Task: estimate the r²SCAN result for Ge₂Bi₂SeTe₄ (Cm) (remark: doubtful: it includes the strain energy of another functional's geometry).
Answer: formation energy per atom -0.1 eV/atom

Task: estimate the r²SCAN result for ScInSi₂O₇ (C2).
Answer: electron effective mass 0.55 mₑ

Task: estimate the EAM (force field) result for CoPtCu₆ (P6̄m2).
Answer: volume 12 Å³ per atom

Q: What does LDA give for V₂CN (P4/mmm)?
A: The volume is 8 Å³ per atom.

Q: What does MACE-MPA-0 (machine-learned potential) give for BaIn₂HfO₆ (P4/mmm)?
A: The softest optical mode frequency at q = 0 (negative if unstable) is -248.3 cm-1.

Q: What does PET-OMat-S (machine-learned potential) give for AuCoSn₂ (R3)?
A: The volume is 20 Å³ per atom.

Q: What does MACE-MPA-0 (machine-learned potential) give for rhombohedral Sb (R-3m) (-1% biaxial strain in the (0001) plane)?
A: The softest optical mode frequency at q = 0 (negative if unstable) is 127.5 cm-1.

Task: estimate the PBE result for GaAs (-4.5% axial strain along [111] at fixed cross-section).
Answer: softest optical mode frequency at q = 0 (negative if unstable) 262.6 cm-1

Task: estimate the rev-vdW-DF2 result for PbHfCO (P3m1).
Answer: volumetric mass density 9.254 g cm⁻³, average nearest-neighbor distance 2.161 Å, unit-cell parameter a 3.675 Å, c lattice constant 6.347 Å and mean bond length between the Hf site and its 4 nearest neighbours 2.147 Å

Task: estimate the PBEsol result for BaPbTi₂O₆ (Pm) (-1% (001) biaxial strain).
Answer: calculated lowest direct band-gap energy E_dir 1.904 eV

Q: What does r²SCAN give for Ag₂Se (Fm3̄m)?
A: The volume is 22 Å³ per atom.
When Ag2Se (P212121) is measured, the volume is 19.86 Å³/atom (290 K, diffraction).

Task: estimate the r²SCAN result for Lu₂ScAlO₆ (I4/m) (at 6 GPa).
Answer: calculated lowest direct band-gap energy E_dir 4.122 eV